{"formula": "tetragonal hafnium tantalum silicide HfTaSi₂", "sg": "No. 123", "xc": "r²SCAN", "elastic stiffness c13 [GPa]": 46.89, "elastic stiffness c33 [GPa]": 347.9, "elastic stiffness c44 [GPa]": 36.78, "isotropic Poisson ratio (VRH)": 0.301, "v_L (polycrystal) [km s⁻¹]": 4.920, "transverse wave speed c_T in a polycrystalline solid [km s⁻¹]": 2.623}
{"formula": "tetragonal titanium vanadium oxide TiVO₄", "sg": "No. 119", "case": "initialized in the F₂₂₂ phase", "xc": "WC", "remark": "doubtful: it includes the strain energy of another functional's geometry", "energy relative to the I4̄m2 phase [meV per atom]": -0.01}
{"formula": "rhombohedral Sr₂SiCO₆", "sg": "No. 155", "case": "+1% (0001) biaxial strain", "xc": "PBE", "remark": "without LO-TO splitting", "highest Γ-point phonon frequency [1/cm]": 1343}
{"formula": "hexagonal delafossite CuScO₂", "case": "-1.6% (0001) biaxial strain", "xc": "PBE", "softest optical mode frequency at q = 0 (negative if unstable) [1/cm]": 54.65, "average high-frequency dielectric constant": 5.934}
{"formula": "rhombohedral ordered AlP₀.₅Sb₀.₃₇₅As₀.₁₂₅", "sg": "No. 160", "xc": "PET-OMAD-S (machine-learned potential)", "volume [Å3/atom]": 24}
{"formula": "bcc molybdenum", "xc": "PBEsol", "volume [Å3/atom]": 15, "measured": "volume 15.59 Å³/atom (diffraction)"}
{"formula": "CdMnO2", "sg": "R-3m", "case": "at 15 GPa", "xc": "LDA", "total magnetic moment per atom [μB per atom]": 1.2}
{"formula": "NdO2", "sg": "Fm-3m", "case": "at 4 GPa", "xc": "PET-OMat-S (machine-learned potential)", "volume [Å3/atom]": 15}